Compound & Symmetry & Case & measured & Theory & Remark & Volume [Å^3/atom] \\
\hline
RbAgO & I4/mmm & - & volume 23.74 Å³/atom (diffraction) & DFT-PBE & - & 25.8 \\
rutile germanium dioxide & P4$_{2}$/mnm & - & volume 9.23 Å³/atom (diffraction) & PW91 & - & 10.0 \\
Hg2SSe & P3m1 & - & - & MACE-MPA-0 (machine-learned potential) & - & 29.1 \\
Co5Ge2Si3 & C2/m & - & - & MACE-MPA-0 (machine-learned potential) & - & 11.2 \\
HgPbSb$_{2}$Te$_{5}$ & P3m1 & - & - & rev-vdW-DF2 & - & 32.0 \\
Ta$_{2}$Mo$_{4}$CN$_{5}$ & P3m1 & (0001) in-plane biaxial strain of -1% & - & MACE-MPA-0 (machine-learned potential) & - & 10.3 \\
BaPbZr$_{2}$O$_{6}$ & P4/mmm & - & - & DFT-PBEsol & - & 14.4 \\
CsGaOSe & Pmm2 & at 0.5 GPa & - & MACE-MPA-0 (machine-learned potential) & - & 25.9 \\
HfTi5C2N2 & C2 & - & - & vdW-DF2 & - & 12.8 \\
aluminum thiophosphate & I222 & - & AlPS4 (P222): volume 23.99 Å³/atom (diffraction) & rev-vdW-DF2 & - & 24.1 \\
Pb2RuSnO6 & P4/mmm & - & - & MACE-MPA-0 (machine-learned potential) & - & 13.4 \\
In$_{2}$AlAsSb$_{2}$ & P3m1 & (0001) in-plane biaxial strain of +0.8% & - & DFT-PBE & - & 32.3 \\
CrFePt₂P₂ & P6̄2m & - & - & PET-OMat-S (machine-learned potential) & - & 14.1 \\
Ti2CN & P4/mmm & +2% biaxial strain in the (001) plane & - & MACE-MPA-0 (machine-learned potential) & - & 10.2 \\
Fe$_{2}$CoPd$_{3}$Ni$_{2}$ & Pmmm & (100) in-plane biaxial strain of +1.5% & - & DFT (LDA) & - & 12.1 \\
ordered Cs$_{0.5}$Rb$_{0.5}$CdF$_{3}$ & Fm$\bar{3}$m & uniaxially strained by +2% along [111] & - & PW91 & - & 18.6 \\
germanium & - & - & volume 22.64 Å³/atom (298 K, diffraction) & rev-vdW-DF2 & - & 23.9 \\
Cr2O3 & R-3c & - & volume 9.64 Å³/atom (diffraction) & rigid-ion Morse (force field) & not the ground state & 9.8 \\
MgHgCu$_{3}$S$_{5}$ & R3m & - & - & DFT-PBEsol & - & 19.3 \\
ZnFeO$_{2}$ & P4/mmm & - & - & MACE-MPA-0 (machine-learned potential) & - & 10.6 \\
YSc$_{4}$In$_{3}$N$_{8}$ & Pm & (001) in-plane biaxial strain of +2% & - & MACE-MPA-0 (machine-learned potential) & - & 12.8 \\
wurtzite cadmium telluride & - & - & CdTe (F-43m): volume 34.01 Å³/atom (diffraction) & PET-OMat-S (machine-learned potential) & - & 36.4 \\
ordered W$_{0.5}$Mo$_{0.5}$PI & Pmc2$_{1}$ & (010) in-plane biaxial strain of -1.5% & - & rev-vdW-DF2 & - & 21.6 \\
CoMn & Pm$\bar{3}$m & - & - & PET-OMat-S (machine-learned potential) & - & 11.6 \\